First-principles data

With DFT (PBEsol), we obtain for cubic Zr₄Ni₇Ge₆ (Im3̄m, cubic) a volume per atom of 14.2 A^3/atom.
Calculations on monoclinic Ag₂PF₈ (C2/m, monoclinic) with r2SCAN+D3(BJ) yield an E_form of -2.09 eV per atom.
Calculations on orthorhombic Pd₂Sn (Cmc2₁, orthorhombic) with MACE-MPA-0 (machine-learned potential) yield a Hill-averaged shear modulus GH of 31.03 GPa, a VRH Young's modulus of 85.07 GPa, a Poisson's ratio νH in the Hill approximation of 0.371, a polycrystalline longitudinal sound velocity of 3.826 km s⁻¹, an aggregate shear-wave velocity VS of 1.734 km s⁻¹ and a Debye temperature derived from elastic moduli of 223.0 K.
With v2-sregTM, we obtain for monoclinic ordered LaZn₁.₅Cd₂.₅ (C2, monoclinic) an electronic DOS in a window of about ±0.2 eV centered on the Fermi energy of 0.559 states/eV per atom.
Calculations on triclinic C₁₀H₁₀Br₂N₂ (P1̄, triclinic) (under 1 GPa pressure) with r2SCAN+D3(BJ) (remark: doubtful) yield a hole eff. mass (directional harmonic avg.) of 3.061 m_0.
With MS1, we obtain for orthorhombic Pd₄NiCoSn₂ (Pmmm, orthorhombic) an electronic DOS in a window of about ±0.2 eV centered on the Fermi energy of 0.305 states/eV per atom, a spin polarization near the Fermi level of -20.54 % and a highest spin magnetic moment among all atomic sites of 1.639 μ_B.
Calculations on Mn5Ni (Amm2) with r2SCAN-L (remark: doubtful: it includes the strain energy of another functional's geometry) yield an E_form of 0.11 eV per atom.
With rVV10, we obtain for monoclinic C₂CuN₂Se₂ (P2₁/c, monoclinic) (constrained to the C₂HgN₂Se₂ lattice) a net spin moment of 0.06 μB per atom.
Calculations on Hf2MoS6 (R-3) (at 2 GPa) with r2SCAN+rVV10 yield a net spin moment of 0.22 μB per atom.
With TASK, we obtain for orthorhombic Fe₁₃Ga₃ (Amm2, orthorhombic) (under 10 GPa pressure) a net spin moment of 2.15 μB per atom.
Calculations on orthorhombic ordered Hf₀.₅Ti₀.₅NiSi (Amm2, orthorhombic) (ε_biax = +1.5% in the (001) plane) with DFT (r2SCAN) yield a distance from titanium to the furthest atom in its first coordination sphere of 2.698 Å and a perpendicular strain ε⊥ along the (001) normal of -1.808 %.
With MACE-MPA-0 (machine-learned potential), we obtain for hexagonal Sr₂NiAu (P6₃/mmc, hexagonal) a C44 of 7.07 GPa, a Poisson's ratio νH in the Hill approximation of 0.305, a polycrystalline longitudinal sound velocity of 2.731 km s⁻¹, an aggregate shear-wave velocity VS of 1.446 km s⁻¹ and a Debye temperature derived from elastic moduli of 150.6 K.
Calculations on trigonal ScGa₂Sb₃As₆ (P3m1, trigonal) with HSE06+D3(BJ) (remark: doubtful: it includes the strain energy of another functional's geometry) yield an E_form of -0.07 eV per atom.
Calculations on trigonal Mg₄Nb₂O₉ (P3̄c1, trigonal) with hybrid DFT (HSE06) yield a volume per atom of 10.7 A^3/atom. Measurements on Mg4Nb2O9 (P-3c1) find a volume of 10.79 Å³/atom (diffraction).
With r2SCAN+rVV10, we obtain for monoclinic InGaAl₄Se₆ (Cm, monoclinic) (+1.12% [010]/[001] shear strain) (remark: doubtful) an effective mass of electrons of 0.35 m_0.
Calculations on Al3N2As (I-4m2) (-1.5% biaxial strain in the (001) plane) with DFT (r2SCAN) yield an electronic DOS in a window of about ±0.2 eV centered on the Fermi energy of 0.075 states/eV per atom, a ΔE vs. the undeformed cell of 2.929 meV/atom and a mean in-plane stress (negative in compression) of -2.106 GPa.
Calculations on quadruple perovskite YCr₄Cu₃O₁₂ with DFT (r2SCAN) (remark: doubtful) yield a lattice parameter a of 7.244 Å, a ρ_calc of 5.936 g/cm³ and an average distance from each atom to its closest neighbor of 1.952 Å.
Calculations on trigonal ReV₂S₂Se₄ (P3m1, trigonal) with r2SCAN+rVV10 yield a volume per atom of 20.3 A^3/atom.
With hybrid DFT (HSE06), we obtain for orthorhombic MgNiO₂ (Pmmm, orthorhombic) a highest spin magnetic moment among all atomic sites of 1.637 μ_B.
Calculations on orthorhombic Cs₃RbOI₂ (Immm, orthorhombic) (constrained to the Cs₃RbOBr₂ lattice) with hybrid DFT (HSE06) yield a calculated lowest direct bandgap of 2.050 eV.
Calculations on tetragonal CaIn₂Te₄ (I422, tetragonal) with DFT (r2SCAN) yield an E_form of -0.80 eV per atom.
Calculations on Fe2In (P-3m1) with DFT-LDA yield a net spin moment of 1.45 μB per atom.
Calculations on orthorhombic Y₃Rh₂ZnAu₂ (Ama2, orthorhombic) (+3% [100]/[001] shear strain) with DFT (r2SCAN) yield an average distance from each atom to its closest neighbor of 2.727 Å, a smallest first-neighbour distance of gold of 2.750 Å and a distance from gold to the furthest atom in its first coordination sphere of 3.241 Å.
Calculations on hexagonal ZrPtAl (P6̄2m, hexagonal) (ε = -3% along [11̄00], all other strain components zero) with hybrid DFT (HSE06) yield a calculated E_gap of 0.00 eV.
Calculations on palmierite-type strontium orthovanadate (ε_biax = +3% in the (0001) plane) with DFT-LDA yield an effective mass of electrons of 1.81 m_0.
With r2SCAN-L, we obtain for Y4Ir3Au (P4/mmm) a volume per atom of 20.9 A^3/atom.
Calculations on Fe6CN2 (P-31m) (at 15 GPa) with PBEsol+DMFT yield a largest screened d-shell local moment in the paramagnetic phase of 0.755 μ_B, a largest unscreened (instantaneous) d-shell local moment of 1.929 μ_B and a m*/m_band of 2.072.
With hybrid DFT (HSE06), we obtain for orthorhombic ordered Ga₀.₈Al₀.₂As₀.₄Sb₀.₆ (Imm2, orthorhombic) (ε_biax = -2% in the (100) plane) a distance from arsenic to the furthest atom in its first coordination sphere of 2.504 Å and a perpendicular strain ε⊥ along the (100) normal of 1.169 %.
With SevenNet-l3i5 (machine-learned potential), we obtain for monoclinic Ti₆C₃N₂ (C2/m, monoclinic) a Hill-averaged shear modulus GH of 138.1 GPa, a VRH Young's modulus of 342.5 GPa, a Poisson's ratio νH in the Hill approximation of 0.240, a polycrystalline longitudinal sound velocity of 9.113 km s⁻¹, an aggregate shear-wave velocity VS of 5.330 km s⁻¹ and a Debye temperature derived from elastic moduli of 793.5 K.
With DFT (PBEsol), we obtain for Heusler MnFe₂Si (ε_biax = +2% in the (001) plane) a ρ_calc of 7.602 g/cm³, an average distance from each atom to its closest neighbor of 2.401 Å, a smallest first-neighbour distance of manganese of 2.401 Å, a distance from manganese to the furthest atom in its first coordination sphere of 2.401 Å and a perpendicular strain ε⊥ along the (001) normal of -2.858 %.
With r2SCAN+D3(BJ), we obtain for monoclinic ordered HgSe₀.₇₅S₀.₂₅ (Cm, monoclinic) an E_form of -0.21 eV per atom.
Calculations on cubic Ti₃HfO (Pm3̄m, cubic) with SevenNet-0 (machine-learned potential) yield a minimum optical phonon frequency ω_min at the Γ point (imaginary modes negative) of 95.03 cm-1.